Computed values

HSE12s run on B3 zinc oxide, uniaxial strain ε = +4.5% along [001] finished: theoretical VBM–CBM gap = 2.74 eV; vs experiment: unstrained ZnO (zinc blende, F-43m): band gap 3.27 eV
r2SCAN run on LiO [P42/mnm], -3% biaxial strain in the (001) plane, other dimensions held finished: theoretical VBM–CBM gap = 3.79 eV; vs experiment: unstrained LiO (P63/mmc): optical gap 3.0 eV (powder, 295 K, UV/Vis diffuse reflectance)
vdW-DF-cx run on delafossite ScCuO2 [R-3m], -3.6% uniaxial strain along [0001], other dimensions held finished: theoretical VBM–CBM gap = 2.36 eV; vs experiment: unstrained ScCuO2 (3-layer polytype, R-3m): optical gap 3.88 eV (powder, UV-vis absorption spectra)
GW (G₀W₀@r²SCAN) run on CdScCsBr6 [P312, no. 149], keeping the CsScCdCl6 lattice finished: theoretical VBM–CBM gap = 5.81 eV
HSE06 run on Zn3SiAl [P63mc, no. 186] finished: theoretical VBM–CBM gap = 0.00 eV
HSE06 run on GaTlLi2Te4 [I-4, no. 82], uniaxial strain ε = +1% along [001] finished: theoretical VBM–CBM gap = 1.69 eV
r²SCAN50 run on α-zirconium nitride chloride [Pmmn, no. 59] finished: theoretical VBM–CBM gap = 5.77 eV; vs experiment: ZrNCl (R-3m): band gap 2.5 eV
HSE06 run on MgBeSbH [P3m1] finished: theoretical VBM–CBM gap = 0.00 eV